DFT results

(N2O)(CF4)2(PF5)5 (Cm) | DD-r2SCANH | calculated bandgap: 12.23 eV
Ba5SrMg2Si4O16 (P2/c) | PBE0 | calculated bandgap: 7.28 eV
Ac4GaN5 (Cmc21) | HSE06 | calculated bandgap: 1.54 eV
Cu2ZnSe2 (P-4m2) | HSE06 | calculated bandgap: 0.55 eV
Cs2Li2SeS (Pmma) | HSEsol | calculated bandgap: 3.27 eV
Ba4B11O20F (Cmc21) | an optimally tuned hybrid with spin-orbit coupling | calculated bandgap: 8.54 eV
Ta2Ni7Te (I4mm) | r2SCAN+rVV10 | calculated bandgap: 0.00 eV
Cu3VO4 (C2/c) | HSE06 | calculated bandgap: 2.01 eV [measured: Cu3VO4 (I-42m): optical gap = 1.17 eV (roughly, at an unstated temperature, by diffuse reflectance, on a powder)]